Compound, Symmetry, Case, Method, Volume per atom [Å^3/atom], measured
Mg6CuSb, Amm2, -, PET-OMat-S (machine-learned potential), 22, -
Sc2Al2C2Si, R3m, -, SevenNet-0 (machine-learned potential), 16, -
Cd2Zn2S3Se, P3m1, -1.5% biaxial strain in the (0001) plane, PET-OMAD-S (machine-learned potential), 22, -
rhombohedral ordered ZnSe0.4Te0.6, "R3m, rhombohedral", -, Stillinger-Weber (force field), 26, -
orthorhombic Zn3Mn2VTi2, "Amm2, orthorhombic", +3% biaxial strain in the (001) plane, MACE-MPA-0 (machine-learned potential), 15, -
β-CsCl, -, -, RPBE, 49, volume = 43.24 Å³/atom (diffraction)
monoclinic AlGaInP3, "Cm, monoclinic", +1% uniaxial strain along [010], PBEsol, 22, -
rhombohedral Ni2CoFe2, "R-3m, rhombohedral", -0.75% biaxial strain in the (0001) plane, PBEsol, 11, -
monoclinic WTa2C3, "C2/m, monoclinic", +1% biaxial strain in the (001) plane, PET-OMAD-S (machine-learned potential), 11, -
tetragonal TiZrPb2O6, "P4mm, tetragonal", -, MACE-MPA-0+D3(BJ) (machine-learned potential), 14, -
tetragonal NbAlO4, "P-4m2, tetragonal", -, PET-OMat-S+D3(BJ) (machine-learned potential), 10, -
cubic SnRbCsI6, "F-43m, cubic", -, PBE, 47, -
hexagonal AlCr2Ti2N3, "P6_3mc, hexagonal", -4.5% biaxial strain in the (0001) plane, PBE, 10, -
monoclinic Mg2GeSiN4, "Pc, monoclinic", -0.75% uniaxial strain along [010], PET-OMat-S (machine-learned potential), 11, -
monoclinic PbAg2O2, "C2/c, monoclinic", -1.5% biaxial strain in the (001) plane, PBE, 18, unstrained PbAg2O2 (C2/c): volume = 17.34 Å³/atom (diffraction)
tetragonal NbCuKN2, "P-4m2, tetragonal", -0.8% biaxial strain in the (100) plane, PBE, 17, -
hexagonal Cu4Hf3Ge2, "P-62m, hexagonal", +3.6% uniaxial strain along [11-20], LDA, 15, -
monoclinic Ni2Co2GeSi3, "Pm, monoclinic", -, PBEsol, 12, -
orthorhombic ordered Sn0.2Si0.8C, "Imm2, orthorhombic", -, PET-MAD-S 1.6 (machine-learned potential), 11, -
Laves phase Bi2Cs, -, -, PET-OMat-S (machine-learned potential), 40, -
bcc Fe, -, -, r2SCAN, 12, "volume = 11.64 Å³/atom (10 K, diffraction)"
trigonal Zr2HfPb3O9, "P3m1, trigonal", +1.5% biaxial strain in the (0001) plane, LAK, 15, -
Ta2VN3, P-62m, -, PBE, 11, -
VNbC2, P-6m2, -2% biaxial strain in the (0001) plane, PBE, 10, -
trigonal AlNiCuF6, "P321, trigonal", -, PBE+U, 12, -
rhombohedral AgSbTi2O6, "R3, rhombohedral", -0.75% biaxial strain in the (0001) plane, PBE, 14, -
monoclinic Al2Ga2InSb5, "Cm, monoclinic", -, PBE, 31, -
cubic perovskite ZrSrO3, -, -, LDA, 14, ZrSrO3 (Pnma): volume = 13.79 Å³/atom (diffraction)
Pb2SSe, R-3m, -, MACE-MPA-0 (machine-learned potential), 29, -
trigonal ordered Sn0.25Si0.25Ge0.5, "P3m1, trigonal", +1.5% biaxial strain in the (0001) plane, GFN1-xTB (tight binding), 26, -
rhombohedral CdMgGeSiO6, "R3, rhombohedral", +1.5% biaxial strain in the (0001) plane, PET-MAD-S 1.6 (machine-learned potential), 10, -
rhombohedral HgSrCl3, "R3c, rhombohedral", -, vdW-DF-C09, 30, -